Simulation summary

Sn3GeO5 [P21] | r²SCANh | theoretical least direct gap: 2.72 eV | theoretical band gap with spin-orbit coupling: 2.38 eV | density: 5.72 g/cm³ | energy above competing phases: 103 meV/atom
NaCaAlF6 [P321] | r²SCAN | volume: 12.9 Å³ per atom; vs experiment: volume 12.95 Å³/atom (diffraction)
SrCaAl4 [F-43m] | r²SCAN | theoretical band gap: 0.00 eV
CaZr2Ir2 [I4/mmm] | r²SCAN | volume: 22.4 Å³ per atom
GeI2 [R-3m] | HSE | theoretical least direct gap: 2.64 eV | theoretical band gap with spin-orbit coupling: 2.45 eV; vs experiment: GeI2 (P-3m1): band gap 2.59 eV (optical measurement)
Th2Os (0001) [P-3m1] | r²SCAN+rVV10 | work function: 2.88 eV
ordered Hf0.75Zr0.25O2 [P-4m2], Vac_O[0] | r²SCAN | change of the net moment by a vacancy: 0.00 μB
SrAg2SiS4 [I222] | G0W0 with spin-orbit coupling | theoretical band gap: 1.90 eV; vs experiment: SrAg2SiS4 (tetragonal Ag2BaGeS4 type, I-42m): band gap 2.08 eV (powder, diffuse reflectance)
Ba3SnO4 (1 0 0) [Pmn21] | r²SCAN | surface energy: 0.36 J/m²
ordered CuGa0.5Al0.5Te2 (1 0 2) [I-42m] | the study of adsorption in HSE06 (starting from r²SCAN+rVV10's structures) | adsorption energy of O by HSE06: 0.86 eV | adsorption energy of S by HSE06: 0.27 eV | adsorption energy of O less that of S by HSE06: 0.592 eV
NdPt3Cu2 [P6/mmm] | r²SCAN | bulk modulus: 173 GPa
Cu2O [Pn-3m] | the study of doping limits (r²SCAN, against HSE06's band edges) | n-type doping limit below the conduction-band bottom: 0.50 eV | p-type doping limit above the valence-band top: -0.87 eV
LiZnBO3 [Cc] | HSE | magnetic moment: 0.00 μB per atom
Zr9O2N4 [C2/m] | r²SCAN | magnetic moment: 0.00 μB per atom
BaFe2Al9 (21-31) [P6/mmm] | r²SCAN | work function: 3.85 eV
Ba15MnP48 [P1] | r²SCAN+rVV10 (remark: the magnetic order is undecided) | largest atomic moment: 4.30 μB | magnetisation: 0.04 T | lead of parallel spins over the best other order: 0.0 meV per magnetic atom
PdSiSe3 [C2/m] | r²SCAN | magnetic moment: 0.00 μB per atom
CuGa2AsTe2 [I-4m2], Vac_Ga[0] | r²SCAN+rVV10 | change of the net moment by a vacancy: 0.00 μB
Al7ZrTa16O48 [Fmmm] | r²SCAN | shear modulus: 122 GPa | Young's modulus: 316 GPa
21R hexagonal perovskite Ba7Ca2Mn5O20 | r²SCAN+U | energy of a vacancy of O in a face: 2.49 eV
SnO [Pmn21], Mg_Sn | the study of a defect (r²SCAN+rVV10, against HSE06's band edges) | defect's formation energy in mid-gap, under the growth that favours it: 1.30 eV
La3GaO6 [Cmc21] | r²SCAN (on a learned potential's structures, which DFT didn't relax again where its forces were small, with any size correction from that potential's own relaxations) | migration barrier for interstitial Cu along the easiest path: 0.274 eV
Cu4S3I (0 1 0) [Pmn21] | the study of adsorption in HSE06+D4 (starting from r²SCAN+rVV10's structures) | adsorption energy of CO by HSE06+D4: -0.57 eV
Zr2Rh3Pd3 [Pmmm], compare: mixture | GGA-PBEsol | volume in PBEsol: 15.24 Å³ per atom | formation energy in PBEsol: -0.746 eV per atom | largest moment on an atom in PBEsol: 0.00 μB